Simulation summary

Calculations on Sc4GaN5 in C2/m with PET-MAD-S 1.6 (machine-learned potential) yield a frequency of the lowest Γ-point optical mode (negative values denote imaginary frequencies) of 108.8 1/cm.
With PBE+D3(BJ), we obtain for Hf2 Nb1 S8 Zr1 in P-3m1, trigonal a volume per atom of 20.7 Å³ per atom.
Experimentally, Nb1 O4 Sc1 (monoclinic wolframite-type, P2/c) at ambient pressure has a band gap of 4.8 eV (powder, UV-vis diffuse reflectance). Calculations on Nb1 O4 Sc1 in P-4m2, tetragonal (at 16 gigapascals) with GGA-PBEsol yield a calculated Eg (direct) of 2.217 eV.
Calculations on Co2TiAg in Pmm2 with r²SCAN (remark: doubtful) yield a calculated bandgap of 0.00 eV.
With r²SCAN, we obtain for Co1 Cr4 O8 Zn1 in F-43m, cubic a magnetic moment of 1.07 μB per atom.
Calculations on Nb1 O10 Ta3 in Pmm2, orthorhombic with GGA-PBEsol yield a hole eff. mass (directional harmonic avg.) of 1.795 m_0.
In the lab, HfN (Fm-3m) shows a bulk modulus of 260 GPa. With GGA-PBE, we obtain for B1 HfN a bulk modulus B0 of 268 GPa.
Calculations on Mg2SnSiAs4 in C2 with MACE-MPA-0 (machine-learned potential) yield a bulk modulus B0 of 61 GPa.
With MACE-MPA-0 (machine-learned potential), we obtain for Hf5As5O2 in C2/m a Voigt–Reuss–Hill shear modulus of 50.22 GPa, a Hill Young's modulus EH of 132.6 GPa, a Poisson's ratio (Voigt–Reuss–Hill average) of 0.320, a longitudinal wave speed cL in a polycrystal of 4.252 km s⁻¹, a transverse sound velocity vt of the polycrystalline aggregate of 2.188 km s⁻¹ and a Debye temperature ΘD from the average sound velocity of 283.0 K.
Calculations on Nb1 O6 Sn1 Zr1 in P3m1, trigonal with WC yield a mean density of states in a window of roughly ±0.2 eV centred on EF of 0.305 states/eV per atom.
With GGA-PBE, we obtain for La1 O6 Sc2 Y1 in P4/mmm, tetragonal (remark: doubtful: it includes the strain energy of another functional's geometry) a formation energy per atom of -3.19 eV per atom.
With SCAN, we obtain for Ti4C3N in R-3m (remark: doubtful: it includes the strain energy of another functional's geometry) a formation energy per atom of -1.30 eV per atom.
With PET-OMat-S (machine-learned potential), we obtain for O5 Ta2 in Pmm2, orthorhombic ((001)-plane biaxial strain: +1%) a strain energy of 2.831 meV/atom and an average in-plane stress (tensile positive) of 3.768 GPa.
With HSEsol, we obtain for Ba1 O6 Sc2 Zr1 in R32, rhombohedral a calculated Eg (direct) of 4.437 eV.
Calculations on Mo1 S4 W1 in Cm, monoclinic ((100)-plane biaxial strain: -2.4%) with PET-OMAD-S+D3(BJ) (machine-learned potential) yield a strain energy of 19.90 meV/atom and an average in-plane stress (tensile positive) of -8.451 GPa.
Calculations on kalsilite (KAlSiO₄) in P6₃, hexagonal ((11-20)-plane biaxial strain: -3%) with GGA-PBEsol (remark: doubtful) yield a hole eff. mass (directional harmonic avg.) of 2.038 m_0.
Calculations on Hf2Zr3CN4 in R-3m with r²SCAN yield a mass density of 9.642 g/cm3, a mean nearest-neighbour distance of 2.284 Å, an a-axis lattice constant of 3.242 Å, a c lattice constant of 39.67 Å and a mean distance d_avg of the 6 nearest atoms from the Zr site of 2.295 Å.
With PET-MAD-S 1.6 (machine-learned potential), we obtain for Li3SbS4 in I-43m a volume per atom of 19.8 Å³ per atom.
Calculations on Al2 Ga3 N2 Sb3 in Imm2, orthorhombic with PBE+D3 yield a calculated bandgap of 0.00 eV.
With GGA-PBE, we obtain for Mg2 S1 Se1 in R3m, rhombohedral a volume per atom of 24.9 Å³ per atom.
With GGA-PBEsol, we obtain for Ge1 Hf1 O10 W2 in Pmm2, orthorhombic (-3% biaxial strain in (001), no Poisson relaxation) (remark: doubtful) a strain energy of 35.71 meV/atom.
With PET-OMat-S (machine-learned potential), we obtain for δ-TiCu (under uniaxial strain of +2.4% in the [100] direction) a frequency of the lowest Γ-point optical mode (negative values denote imaginary frequencies) of 189.0 1/cm.
With LDA, we obtain for Co3 Ge2 Si1 Zr3 in P-6, hexagonal a mean density of states in a window of roughly ±0.2 eV centred on EF of 0.747 states/eV per atom and an electron spin polarization in an energy window around EF of 1.54 %.
With optB88-vdW, we obtain for Ga1 In1 O4 Zn1 in R3m, rhombohedral (remark: doubtful: it includes the strain energy of another functional's geometry) a formation energy per atom of -1.87 eV per atom.
Calculations on Al1 H4 Li1 in P-43m, cubic (+1.5% biaxial strain in (110), no Poisson relaxation) with MACE-MPA-0 (machine-learned potential) yield a strain energy of 0.561 meV/atom and an average in-plane stress (tensile positive) of 0.527 GPa.
With GGA-PBEsol, we obtain for Al2 Ga1 Sb3 in P3m1, trigonal ((10-10)-plane biaxial strain: +2.4%) a strain energy of 10.57 meV/atom and an average in-plane stress (tensile positive) of 2.383 GPa.
Calculations on Cd1 Se1 Te1 Zn1 in R3m, rhombohedral (same cell size and shape as PbZnSeTe) with LDA yield a mean density of states in a window of roughly ±0.2 eV centred on EF of 0.411 states/eV per atom and a Fermi-surface average of vF of 4.242 10⁵ m/s.
Calculations on Al1 Rh1 Ti2 in P4/mmm, tetragonal with GGA-PBEsol yield a mean density of states in a window of roughly ±0.2 eV centred on EF of 1.075 states/eV per atom and a Fermi-surface average of vF of 3.288 10⁵ m/s.
With r²SCAN, we obtain for O4 Si1 Sn1 in Cc, monoclinic (under uniaxial strain of +2.4% in the [010] direction) an a-axis lattice constant of 9.575 Å, a cell length b of 5.152 Å, a c lattice constant of 8.909 Å, a mass density of 3.487 g/cm3, a mean nearest-neighbour distance of 1.671 Å and a minimum first-shell distance around Si of 1.608 Å.
With HSE06, we obtain for ZrPbSi2O8 in Pmmm a calculated Eg (direct) of 1.758 eV.
With PET-OMat-S (machine-learned potential), we obtain for Ta4Nb3C7 in R3m (+2% biaxial strain in the (0001) plane) a volume per atom of 11.6 Å³ per atom.
Calculations on C3 Ge4 Pb3 Si4 in R3m, rhombohedral with r²SCAN (remark: doubtful: it includes the strain energy of another functional's geometry) yield a formation energy per atom of 0.50 eV per atom.